First-principles data

MACE-MPA-0+D3(BJ) (machine-learned potential) predicts that ordered AlP₀.₅As₀.₂₅Sb₀.₂₅ (R3m, #160) has a cell volume per atom of 23 A^3/atom.

DFT (LDA) predicts that HgS (P3121) (at 2 GPa) has a cell volume per atom of 19 A^3/atom. When HgS (P3221) at ambient pressure is measured, the volume is 23.55 Å³/atom (diffraction).

DFT (PBE) gives Cd3Se2Te (P3m1) a cell volume per atom of 32 A^3/atom.

MS2 gives ordered ZnSe₀.₅Te₀.₅ (Amm2, #38) a cell volume per atom of 22 A^3/atom.

DFT (r2SCAN) predicts that fluorite-type LuH₂ (+0.5% biaxial strain in the (111) plane) has a cell volume per atom of 11 A^3/atom. In experiments on unstrained LuH2 (Fm-3m), the volume is 10.62 Å³/atom (diffraction).

PET-OMAD-S (machine-learned potential) gives Mo (P6₃/mmc, #194) a cell volume per atom of 16 A^3/atom. Experimentally, Mo (Im-3m) has a volume of 15.59 Å³/atom (diffraction).

EAM (force field) predicts that Ti₃TaAl₈ (Imm2, #44) (-1% biaxial strain in the (010) plane) (remark: doubtful: it relaxed to a cell whose proportions differ from the given one's by over 8%) has a cell volume per atom of 17 A^3/atom.

DFT (PBE) predicts that ZrCuHg₂ (F4̄3m, #216) (+3% biaxial strain in the (001) plane) has a cell volume per atom of 19 A^3/atom. Measurements on unstrained ZrCuHg2 (F-43m) find a volume of 21.07 Å³/atom (diffraction).